## ZnCu4S4Te (I-4)
rSCAN results
remark: doubtful: it includes the strain energy of another functional's geometry
ΔH_f: -0.35 eV atom⁻¹

## AgCu5 (Cmmm)
PET-OMat-S (machine-learned potential) results
ΔH_f: 0.06 eV atom⁻¹

## Ag3TaSSe3 (R3m), ε_biax = -1.5% in the (0001) plane
r2SCAN+D3(BJ)-ATM+SOC results
V/N: 28.4 Å³/atom

## SnCl3Br (Pmn21), at 4.5 GPa
GLLB-SC results
calculated VBM–CBM gap: 4.50 eV

## MgZnO2 (R3m)
DFT-PBEsol results
electron band mass: 0.24 m_e

## K2CaI3Br (Cm)
DFT-r2SCAN results
mean electronic dielectric constant ε_∞: 3.099
long-wavelength refractive index n_∞ averaged over polarisation directions: 1.760

## InGa2AlSbP3 (Pm)
DFT-r2SCAN results
ΔH_f: -0.42 eV atom⁻¹

## InGaAsSb (P2_1/m)
optB86b-vdW results
electronic density of states near the Fermi level (within about 0.2 eV): 0.409 states/eV per atom

## Nb3Ru6Mn2Fe (Immm)
DFT-r2SCAN results
ΔH_f: -0.29 eV atom⁻¹

## CaHg2 (Imma)
DFT-HSE06 results
remark: doubtful
ΔH_f: -0.51 eV atom⁻¹
observed: CaHg2 (phase not stated): formation enthalpy = -169 kJ/mol, or -0.584 eV/atom (298 K, Knudsen effusion mass spectrometry)

## ZrTe2 (R-3m), +1% biaxial strain in the (0001) plane
rVV10 results
electronic density of states near the Fermi level (within about 0.2 eV): 0.287 states/eV per atom
Fermi velocity averaged over the Fermi surface: 4.263 10⁵ m/s
E_strained − E_unstrained: 1.217 meV/atom
average in-plane stress (tensile positive): 0.667 GPa

## BeCdHgSe3 (P3m1)
DFT (LDA) results
V/N: 23.7 Å³/atom

## LaSF (P-6m2)
DFT-r2SCAN results
unit-cell parameter a: 4.138 Å
lattice parameter c: 4.030 Å
density: 5.279 g/cm^3
average nearest-neighbor distance: 2.634 Å
mean interatomic distance between sulfur and its 12 nearest neighbouring atoms: 3.125 Å
observed: LaSF (tetragonal PbFCl type, P4/nmm): density = 5.581 g/cm³ (X-ray density)

## CdHg3STe3 (R3m)
Stillinger-Weber (force field) results
elastic stiffness constant C44: 16.17 GPa
VRH Poisson's ratio: 0.334
polycrystalline P-wave velocity: 3.072 km/s
transverse wave speed c_T in a polycrystalline solid: 1.534 km/s
elastic-constant Debye temperature T_D: 162.5 K

## Sc2InAl3N6 (Pm)
DFT-r2SCAN results
V/N: 10.0 Å³/atom

## InGaS2Te (Cc)
DFT-PBEsol results
Hill shear modulus: 12.24 GPa
Young's modulus (Voigt–Reuss–Hill average): 30.88 GPa
maximum zone-centre phonon frequency ω_max of the modelled cell: 372.5 cm-1
enthalpy of mixing ΔH_mix from the Cc end members Ga2S2Te and In2S2Te: 9.680 meV/atom
VRH Poisson's ratio: 0.261
polycrystalline P-wave velocity: 2.898 km/s

## Sc3Ni2Zn (P4/mmm), ε_biax = -1.2% in the (100) plane
DFT-r2SCAN results
remark: without LO-TO splitting
highest-frequency Γ mode without LO–TO splitting: 279 cm-1

## Mg2Cd3S3Se2 (R3m), ε_biax = -3% in the (0001) plane
DFT-PBEsol results
lowest optical phonon frequency at Γ (imaginary shown as negative): 23.87 cm-1

## SrCaS2O8 (R-3)
r2SCAN+D4 results
V/N: 12.7 Å³/atom

## L10 MnPd (P4/mmm), +1% [001] uniaxial strain
DFT-HSE06 results
net magnetization: 0.00 μB per atom

## Cu2InGaSeTe3 (P1), at 6 GPa
DFT-HSE06 results
calculated VBM–CBM gap: 1.44 eV

## Ba3Lu4O9 (R32), under biaxial strain of +2% in the (0001) plane, other dimensions fixed
DFT-HSE06 results
calculated E_g^dir: 4.538 eV
observed: unstrained Ba3Lu4O9 (R3): band gap = 5.64 eV (powder, diffuse reflectance)

## Cd2HgS2Te (Imm2)
DFT-PBEsol results
V/N: 27.7 Å³/atom

## CsSbO2 (C2/c)
PET-OMat-S (machine-learned potential) results
lattice thermal conductivity (κ_xx + κ_yy + κ_zz)/3 at room temperature: 0.925 W/mK
average lattice thermal conductivity of the isotopically pure crystal at room temperature: 0.925 W/mK